Task: estimate the SevenNet-l3i5 (machine-learned potential) result for Sn2Lu2O7 [#12].
Answer: ΔE_f -2.49 eV atom⁻¹

Q: What does PBE+D3(BJ) give for ordered InSe0.5S0.5 [#164]?
A: The D_calc is 5.071 g/cm3, the mean nearest-neighbour distance is 2.597 Å, the cell length a is 3.958 Å, the lattice constant c is 16.45 Å and the mean distance between the indium site and the 4 closest atoms is 2.647 Å.

Q: What does optB88-vdW give for Cu2PBr [#156] (remark: doubtful: the k-mesh, or the interpolation on it, may be too coarse)?
A: The density of states within about 0.4 eV of the Fermi energy is 0.435 states/eV per atom.

Task: estimate the EAM (force field) result for Al2Cu [P-3m1] (+4.5% biaxial strain in the (11-20) plane) (remark: doubtful: it relaxed to a cell whose proportions differ from the given one's by over 8%).
Answer: average volume per atom 15.9 A^3/atom
As measured, unstrained Al2Cu (I4/mcm) has a volume of 14.96 Å³/atom (diffraction).

Task: estimate the GLLB-SC result for InAl3N4 [P3m1].
Answer: electron band mass 0.31 m0

Q: What does r2SCAN give for Mo3Sb2 [#166] (under 3 GPa pressure)?
A: The average volume per atom is 19.2 A^3/atom.

Task: estimate the MACE-MPA-0 (machine-learned potential) result for CaB2SnO6 [R-3].
Answer: ΔE_f -2.58 eV atom⁻¹

Q: What does PBEsol give for ordered PbTe0.75Se0.25 [#221] (-1% uniaxial strain parallel to [110])?
A: The D_calc is 8.393 g/cm3, the mean nearest-neighbour distance is 3.170 Å, the minimum first-shell distance around Se is 3.170 Å, the maximum first-shell bond length around selenium is 3.176 Å and the average strain perpendicular to the loading direction is 0.346 %.

Task: estimate the GLLB-SC result for CSi9 [#82] (remark: doubtful).
Answer: electron band mass 0.28 m0

Q: What does GFN1-xTB (tight binding) give for CuCl [#225]?
A: The isotropic shear modulus μ (Hill approximation) is 25.37 GPa, the Young's modulus E in the Hill approximation is 69.22 GPa, the C11 is 140.5 GPa, the C12 is 57.31 GPa and the C44 is 18.02 GPa.
In the lab, CuCl (F-43m) shows a shear modulus of 8.9 GPa and a Young's modulus of 24.8 GPa.

Task: estimate the PBE result for PtRu5 [#187].
Answer: density of states within about 0.2 eV of the Fermi energy 0.911 states/eV per atom, isotropic shear modulus μ (Hill approximation) 155.9 GPa, Young's modulus E in the Hill approximation 399.0 GPa, C11 536.9 GPa, C12 187.1 GPa and C13 177.3 GPa

Q: What does r2SCAN give for ordered W0.75Mo0.25O3 [#107] (uniaxial ε_[001] = +1.6%, ε_⊥ = 0)?
A: The electron band mass is 0.27 m0.

Task: estimate the PET-OMAD-S (machine-learned potential) result for InSc4Y2N7 [#8] (-0.75% uniaxial strain parallel to [100]).
Answer: strain-induced change in total energy 0.592 meV/atom and applied uniaxial stress (σ > 0 for tension) -2.126 GPa

Task: estimate the PBEsol result for MgCaTe2Se8 [#82].
Answer: D_calc 5.147 g/cm3, mean nearest-neighbour distance 2.699 Å, cell length a 6.296 Å, lattice constant c 15.48 Å and mean distance between the tellurium site and the 4 closest atoms 2.705 Å

Q: What does GW (G0W0 from PBE) give for AlY3N4 [#215]?
A: The calculated band gap is 1.52 eV.

Q: What does LDA give for a 2D slab of MgO?
A: The ΔE_f is -2.60 eV atom⁻¹.

Task: estimate the PBEsol result for 10H-SiC [#156].
Answer: average volume per atom 10.3 A^3/atom
As measured, it has a volume of 10.34 Å³/atom (diffraction).

Q: What does GLLB-SC give for ZrPCl [P3m1] (-1.6% biaxial strain in the (0001) plane)?
A: The calculated lowest direct band-gap energy E_dir is 2.953 eV.

Q: What does LDA give for rock-salt ScSb [#225] (-2% uniaxial strain parallel to [001]) (remark: without LO-TO splitting)?
A: The ω_max(Γ) is 256 cm-1.

Q: What does r2SCAN give for CuCdMg2O4 [#99] (remark: doubtful)?
A: The density of states within about 0.2 eV of the Fermi energy is 0.088 states/eV per atom.

Task: estimate the r2SCAN result for CsKH6SnO6 [#146].
Answer: cell length a 6.935 Å, D_calc 3.731 g/cm3 and mean nearest-neighbour distance 1.297 Å

Q: What does PBE give for ScLi2AsS4 [#12]?
A: The average volume per atom is 18.1 A^3/atom.

Q: What does PBE+D3(BJ) give for Sn4VS9Se [#156] (under biaxial strain of +2.4% in the (0001) plane, other dimensions fixed)?
A: The mean nearest-neighbour distance is 2.569 Å, the minimum first-shell distance around V is 2.417 Å and the maximum first-shell bond length around vanadium is 2.597 Å.

Task: estimate the SevenNet-0 (machine-learned potential) result for Bi4Mg4YbCa [#12].
Answer: average volume per atom 30.8 A^3/atom

Q: What does r2SCAN give for Nb6TaN7 [#148]?
A: The density of states within about 0.4 eV of the Fermi energy is 0.404 states/eV per atom.

Q: What does PBEsol give for InGaZnO4 [R3m] (remark: doubtful)?
A: The orientationally averaged effective hole mass (harmonic average) is 1.007 m0.

Task: estimate the PBEsol result for ordered In0.5Al0.5Sb [#31] (under biaxial strain of +1.5% in the (100) plane, other dimensions fixed) (remark: without LO-TO splitting).
Answer: ω_max(Γ) 291 cm-1

Task: estimate the r2SCAN result for Ga2AlSbAs2 [P3m1] (-3% uniaxial strain along [11-20]).
Answer: strain-induced change in total energy 7.433 meV/atom and applied uniaxial stress (σ > 0 for tension) -3.203 GPa

Task: estimate the PBEsol result for ordered Sn0.5Ge0.5O2 [#113].
Answer: bulk modulus 205 GPa

Q: What does PBEsol give for TiZr2HfO8 [#21] (-1.6% uniaxial strain parallel to [001])?
A: The average volume per atom is 13.4 A^3/atom.

Task: estimate the LDA result for Sn3PdAu2 [#167] (remark: doubtful: it includes the strain energy of another functional's geometry).
Answer: ΔE_f -0.35 eV atom⁻¹

Task: estimate the PBEsol result for ZnPbK2As2 [#187].
Answer: D_calc 4.493 g/cm3, mean nearest-neighbour distance 2.966 Å, cell length a 4.626 Å, lattice constant c 9.983 Å and mean distance between the lead site and the 3 closest atoms 2.671 Å